Simulation summary

CsK3Te2 in P-4m2, no. 115; B1WC; theoretical minimum direct energy gap 2.922 eV
Sc3AlN4 in I4/mmm, at 10 GPa; DFT (LDA); theoretical minimum direct energy gap 0.186 eV
Al2As2GaInSb2 in Pm, no. 6, -1.5% biaxial strain parallel to (010); DFT-r2SCAN; theoretical minimum direct energy gap 0.466 eV
B2S6SnTi in R-3, no. 148, +1% biaxial strain parallel to (0001); DFT-HSE06; theoretical minimum direct energy gap 1.218 eV; E_strained − E_unstrained 1.470 meV per atom; ⟨σ∥⟩ (tension positive) 1.165 GPa
Ag2CdGeSeTe3 in Cm, +2% uniaxial strain along [100]; DFT-HSE06; theoretical minimum direct energy gap 0.602 eV; E_strained − E_unstrained 1.608 meV per atom; stress along the uniaxial loading direction (positive for tension) 0.850 GPa
Ge2STe in Cm, no. 8, +0.5% biaxial strain parallel to (001); DFT (LDA); theoretical minimum direct energy gap 0.478 eV
LaAuZnSb2 in P3m1; DFT-HSE06; theoretical minimum direct energy gap 0.198 eV; G_Hill 30.28 GPa; VRH Young's modulus 77.25 GPa; elastic modulus C11 121.1 GPa; elastic modulus C12 40.36 GPa; elastic modulus C13 32.97 GPa
Br6PbSrTl2 in R3, no. 146; DFT-r2SCAN; theoretical minimum direct energy gap 3.879 eV
InS in R3m, no. 160, -3.6% biaxial strain parallel to (0001); DFT (LDA); theoretical minimum direct energy gap 1.234 eV; vs experimental value: unstrained InS (orthorhombic, Pnnm): smallest direct gap 2.58 eV (single crystal, 10 K, optical absorption)
AgOTeY in R-3m, no. 166; DSH+SOC; theoretical minimum direct energy gap 0.947 eV
Al5P4As in I-4m2, at 1 GPa; DFT-PBEsol; theoretical minimum direct energy gap 1.480 eV
PoSe4Te in P2/m, no. 10; optB88-vdW (remark: doubtful: the gap is so narrow that the bands may be crossed or inverted); theoretical minimum direct energy gap 0.039 eV
TlNaCu2Se2 in P-3m1, on the lattice of KNaCu2Se2; DFT-PBEsol (remark: doubtful: the gap is so narrow that the bands may be crossed or inverted); theoretical minimum direct energy gap 0.046 eV
AsBr3Sr3 in Pm-3m, no. 221; DFT-HSE06; theoretical minimum direct energy gap 2.299 eV; hole effective mass mh* harmonically averaged over directions 0.400 mₑ
Hf3S6Se4Zr2 in P3m1, no. 156, pressure: 2 GPa; HSE06+D3(BJ); theoretical minimum direct energy gap 1.355 eV
Ag3F7Zr in Cm, no. 8, using the Ag3TiF7 cell parameters; PBE0; theoretical minimum direct energy gap 4.131 eV